| compound | space group | case | experimental value | theory | remark | E$_{form}$ [eV per atom] |
|---|---|---|---|---|---|---|
| Sb$_2$Se$_2$Te | R$\bar{3}$m, no. 166 | - | - | SevenNet-l3i5+D3(BJ) (machine-learned potential) | - | -0.21 |
| ordered Zr$_{0.5}$Ti$_{0.5}$Cl$_4$ | P2, no. 3 | - | - | PET-MAD-S 1.6+D3(BJ) (machine-learned potential) | - | -2.02 |
| La3ScCo4Te4 | P-43m | - | - | GGA-PBE | - | -0.70 |
| ordered Zr$_{0.25}$Ti$_{0.75}$N | Cmmm, no. 65 | - | - | revPBE | - | -1.75 |
| Re$_3$WS$_6$Se$_2$ | P3m1, no. 156 | - | - | SevenNet-0 (machine-learned potential) | doubtful: it includes the strain energy of another functional's geometry | -0.41 |
| GaSc$_3$O$_6$ | R3, no. 146 | - | - | RPBE | doubtful: it includes the strain energy of another functional's geometry | -2.87 |
| CoPt$_2$Si$_6$ | Immm, no. 71 | - | - | GGA-PBEsol | - | -0.55 |
| phi-AgIn$_2$ | - | - | - | GGA-PBE | - | -0.03 |
| TiSnS$_2$Se$_2$ | C2/m, no. 12 | - | - | PBE+D3(BJ) | - | -0.77 |
| CdZn5O6 | R3 | - | - | LDA | doubtful: it includes the strain energy of another functional's geometry | -1.59 |
| ordered Sb$_2$S$_{1.5}$Te$_{1.5}$ | C2/m, no. 12 | - | - | GGA-PBE | - | -0.14 |
| HfTiS2Se2 | Pm | sheet, 1 layer | - | LDA | doubtful: it includes the strain energy of another functional's geometry | -1.40 |
| δ′-dititanium nitride | I4$_1$/amd, no. 141 | - | Ti2N (P42/mnm): formation enthalpy = -397.4 kJ/mol (handbook value quoted as experimental) | GGA-PBE | - | -1.32 |
| ordered Zr$_2$In$_{0.5}$Ga$_{0.5}$ | P$\bar{6}$m2, no. 187 | - | - | MACE-MPA-0 (machine-learned potential) | - | -0.33 |
| β-Si3N4 | P63/m | - | formation enthalpy = -1.226 eV/atom (powder, 298.15 K, fluorine combustion calorimetry) | r²SCAN | doubtful | -1.33 |
| indium oxide | C2/c, no. 15 | - | In2O3 (Ia-3): formation enthalpy = -925.27 kJ/mol (298 K) | LDA | doubtful: it includes the strain energy of another functional's geometry | -1.62 |